Calculated properties

formula & space group & case & functional & result & measured \\
\hline
CoIrRuTa & Pmmm, no. 47 & - & DFT (LDA) & volume 13.4 Å³/atom & - \\
Sc4InBN6 & P3m1 & - & DFT-PBEsol & volume 13.2 Å³/atom & - \\
Zn2SbI & P-6m2 & at 0.5 GPa & DFT-r2SCAN & volume 25.4 Å³/atom & - \\
ZnSiN2 & R3m, no. 160 & - & PBE+D3(BJ) & mean electron mass 0.22 m_e & - \\
ordered Ga0.5Al0.5N & P4/mmm, no. 123 & - & HSE06@PBE & theoretical smallest direct gap 3.446 eV & - \\
ZnAuLa2 & P4/mmm, no. 123 & (001) in-plane biaxial strain of +1.6% & PET-OMat-S (machine-learned potential) & energy relative to the unstrained cell 2.998 meV/atom; mean in-plane stress, positive in tension 1.173 GPa & - \\
TiMnP2 & P-3m1, no. 164 & - & PET-OMat-S (machine-learned potential) & elastic constant C44 135.2 GPa; Poisson's ratio (Hill average) 0.227; longitudinal speed of sound in a polycrystal 7.095 km/s; transverse speed of sound in a polycrystal 4.217 km/s; elastic Debye temperature 569.9 K & - \\
YCr5Fe7 & Imm2 & +1% biaxial strain in the (001) plane & DFT-PBEsol & theoretical band gap 0.00 eV & - \\
Ge2SnN4 & Pm, no. 6 & - & DFT-r2SCAN & mean electron mass 0.20 m_e & - \\
rutile FeF2 & - & sheared by +1.12% between the [110] and [001] axes & DFT-PBE & largest spin moment on one atom 3.313 μB; energy relative to the unstrained cell 0.159 meV/atom; shear stress 0.359 GPa & unstrained FeF2 (P42/mnm): ordered moment 4.05 μB (for Fe, at a low temperature) \\
Ga2MnGeO6 & P-6m2, no. 187 & - & PET-OMat-S (machine-learned potential) & elastic constant C11 203.6 GPa; elastic constant C12 222.7 GPa; elastic constant C13 56.15 GPa; elastic constant C33 120.2 GPa; elastic constant C44 45.99 GPa & - \\
Zn4S3O & Cm & +2.4% biaxial strain in the (010) plane & DFT-PBE & mean electron mass 0.16 m_e & - \\